Crystal  Symmetry  System  Method  Remark  Result  experimental value
cubic O₃PbTi  No. 221  -  PET-OMat-S+D3(BJ) (machine-learned potential)  -  lowest zone-center optical phonon frequency (negative if imaginary) -167.8 cm⁻¹  -
CdO₄Sn₃  No. 8  -  GW (G0W0@PBEsol)  -  computed smallest valence-to-conduction band gap at the same k-point 1.296 eV  -
CsAgO  Cmcm  -  MACE-MPA-0 (machine-learned potential)  -  bulk modulus 23 GPa  -
HfNb₂O₈Ti  No. 35  -  LAK  doubtful  degree of spin polarisation around E_F 90.10 %  -
BeZn2S2Se  P3m1  -  DFT-PBE  -  lowest zone-center optical phonon frequency (negative if imaginary) 57.20 cm⁻¹  -
B₂InLiSi₂  No. 164  at 3 GPa  DFT (LDA)  -  N(E) within ~0.2 eV of E_F 0.228 states/eV per atom  -
β-Y2Si2O7  C2/m  -0.75% biaxial strain in the (100) plane  DFT-PBEsol  -  lattice constant a 6.888 Å; unit-cell parameter b 8.899 Å; unit-cell edge length c 4.704 Å; crystal density 4.065 g/cm^3; average nearest-neighbor distance 1.743 Å; shortest O–X distance (X in the first shell) 1.630 Å  Y2Si2O7 (C2/m): a = 6.873, b = 8.97, c = 4.718 Å (298 K, on the paper's own axes); unstrained Y2Si2O7 (keiviite, monoclinic, thortveitite group, C2/m): density = 4.05 g/cm³
WCoSi4  P4/mmm  -  DFT-PBEsol  doubtful: it includes the strain energy of another functional's geometry  formation energy -0.3 eV atom⁻¹  -
Cd₂SSe  No. 156  +1% uniaxial strain along [0001]  DFT-PBE  -  lattice constant a 4.278 Å; unit-cell edge length c 7.076 Å; crystal density 4.973 g/cm^3; average nearest-neighbor distance 2.605 Å; shortest Se–X distance (X in the first shell) 2.661 Å; longest Se bond length in the first coordination shell 2.698 Å  -
In₃SSe₂  -  2D slab  HSE06@PBE  -  computed smallest valence-to-conduction band gap at the same k-point 2.228 eV  -
Ta2CGe  R-3m  -  DFT-PBEsol  -  volume 14 Å^3/atom  -
Fe  I4/mmm  -0.5% biaxial strain in the (001) plane  DFT-PBE  -  N(E) within ~0.4 eV of E_F 1.233 states/eV per atom; largest local spin magnetic moment μ_spin 1.588 μB; E_strained − E_unstrained 0.871 meV atom⁻¹; average in-plane normal stress (+ tensile, − compressive) -2.486 GPa  unstrained Fe (fcc, Fm-3m): ordered moment = 0.7 μB (for Fe, metastable fcc phase)
BSi₂Ti₆  No. 189  +1.6% biaxial strain in the (0001) plane  DFT-PBE  -  volume 15 Å^3/atom  unstrained BSi2Ti6 (P-62m): volume = 14.86 Å³/atom (diffraction)
h-BN  P63/mmc  +0.75% shear strain between [11-20] and [1-100]  non-SCC DFTB+LJ (tight binding)  -  computed VBM–CBM gap 3.4 eV  unstrained BN (hexagonal, P63/mmc): band gap = 6.4 eV (approximate)
wurtzite GaP  No. 186  +1.5% biaxial strain in the (0001) plane  DFT-PBE  -  volume 21 Å^3/atom  unstrained GaP (F-43m): volume = 20.24 Å³/atom (diffraction)
AlIn₃P₂Sb₂  No. 38  -  PET-MAD-S 1.6 (machine-learned potential)  -  bulk modulus 55 GPa  -